{"compound": "HfNi4AsP", "space_group": "Cmmm", "method": "PBEsol", "cell volume per atom [A^3/atom]": 12}
{"compound": "CuPt-ordered In2PAs", "space_group": "R3m", "method": "PET-OMAD-S (machine-learned potential)", "cell volume per atom [A^3/atom]": 27}
{"compound": "Sn2P2IBr", "space_group": "Cm", "method": "PBEsol", "cell volume per atom [A^3/atom]": 29}
{"compound": "Au3AsS3", "space_group": "R3c", "method": "PBEsol", "cell volume per atom [A^3/atom]": 21}
{"compound": "beta-trilithium phosphate", "experimental value": "volume = 9.72 Å³/atom (diffraction)", "method": "MACE-MPA-0+D3(BJ) (machine-learned potential)", "cell volume per atom [A^3/atom]": 10}
{"compound": "Zn4Te3Se", "space_group": "P-43m", "method": "PBE", "cell volume per atom [A^3/atom]": 28}
{"compound": "SnMoSe4", "space_group": "P21/m", "method": "PBE+D3(BJ)", "cell volume per atom [A^3/atom]": 23}
{"compound": "ordered Hf0.25Zr0.5Ti0.25O2", "space_group": "I-42m", "method": "PBEsol", "cell volume per atom [A^3/atom]": 11}
{"compound": "beta-FeB", "space_group": "Pnma", "experimental value": "volume = 8.23 Å³/atom (300 K, diffraction)", "method": "PET-OMat-S (machine-learned potential)", "cell volume per atom [A^3/atom]": 8}
{"compound": "rock salt barium sulphide", "experimental value": "volume = 32.58 Å³/atom (diffraction)", "method": "PBE", "cell volume per atom [A^3/atom]": 33}
{"compound": "Zn (zinc)", "space_group": "Fm-3m", "experimental value": "Zn (P63/mmc): volume = 15.21 Å³/atom (diffraction)", "method": "PET-OMat-S (machine-learned potential)", "cell volume per atom [A^3/atom]": 15}
{"compound": "NbReSi", "space_group": "P-62m", "method": "MACE-MPA-0 (machine-learned potential)", "cell volume per atom [A^3/atom]": 15}
{"compound": "ordered Ga0.4Al0.6As0.2Sb0.8", "space_group": "Imm2", "method": "PET-OMAD-S (machine-learned potential)", "cell volume per atom [A^3/atom]": 28}
{"compound": "Cu6In3ScGa2O12", "space_group": "P-31m", "method": "PBEsol", "cell volume per atom [A^3/atom]": 13}
{"compound": "CeCo2Si2", "space_group": "I4/mmm", "experimental value": "volume = 15.34 Å³/atom (diffraction)", "method": "PET-OMat-S (machine-learned potential)", "cell volume per atom [A^3/atom]": 15}
{"compound": "Nb2AsP", "space_group": "Pc", "method": "PET-OMAD-S (machine-learned potential)", "cell volume per atom [A^3/atom]": 16}
{"compound": "YAlO3", "space_group": "R-3c", "experimental value": "YAlO3 (P63/mmc): volume = 12.34 Å³/atom (diffraction)", "method": "PBE", "cell volume per atom [A^3/atom]": 10}
{"compound": "Mn2NiAg", "space_group": "P4/mmm", "method": "PBE", "cell volume per atom [A^3/atom]": 14}
{"compound": "orthorhombic nickel germanide", "experimental value": "volume = 13.40 Å³/atom (diffraction)", "method": "r2SCAN", "cell volume per atom [A^3/atom]": 13}
{"compound": "AgSe", "space_group": "C2/c", "method": "LDA", "cell volume per atom [A^3/atom]": 20}
{"compound": "Ta3S4", "space_group": "C2/m", "method": "PBE", "cell volume per atom [A^3/atom]": 18}
{"compound": "ordered PbHf0.25Zr0.25Ti0.5O3", "space_group": "Imm2", "method": "PBE", "cell volume per atom [A^3/atom]": 14}
{"compound": "ordered ZnS0.5Se0.5", "space_group": "R3m", "method": "MACE-MPA-0 (machine-learned potential)", "cell volume per atom [A^3/atom]": 22}
{"compound": "Ga2AlAsSb2", "space_group": "Imm2", "method": "MACE-MPA-0 (machine-learned potential)", "cell volume per atom [A^3/atom]": 28}